DFT results

Task: estimate the rev-vdW-DF2 result for an atomically thin sheet of MgP₂SnS₆ (C2) (1 ML).
Answer: electron affinity (EA) 4.0 eV

Task: estimate the DFT (LDA) result for the (100) surface plane of YZnAsO (P4/nmm) (slab thickness = 7.9 Å).
Answer: electron affinity (EA) 3.0 eV

Q: What does DFT-PBE give for the (110) surface plane of ordered Ge₀.₅Si₀.₅C (I4̄2d) (9.5-Å-thick slab passivated with hydrogen)?
A: The electron affinity (EA) is 2.6 eV.

Q: What does optB88-vdW give for the (010) surface plane of ordered Mg₀.₂₅Zn₀.₇₅O (Cm) (slab thickness = 8.1 Å)?
A: The electron affinity (EA) is 4.4 eV.

Task: estimate the DFT-r2SCAN result for the (100) surface plane of ordered Mg₀.₂Zn₀.₈O (I4̄) (slab thickness = 14.4 Å).
Answer: electron affinity (EA) 4.6 eV
As measured, Mg0.2Zn0.8O (P63mc) has an electron affinity of 3.7 eV (film, UPS and UV-vis Tauc gap).

Task: estimate the PBE+D3(BJ) result for the (100) surface plane of ordered AlP₀.₈As₀.₂ (Imm2) (slab thickness = 3.9 Å).
Answer: electron affinity (EA) 3.7 eV

Task: estimate the DFT-r2SCAN result for the (100) surface plane of Pb₄S₂SeTe (C2/m) (slab thickness = 21.1 Å).
Answer: electron affinity (EA) 4.3 eV

Q: What does optB88-vdW give for the (112̄0) surface plane of MgZnPI (P3m1) (slab thickness = 8.5 Å)?
A: The electron affinity (EA) is 3.9 eV.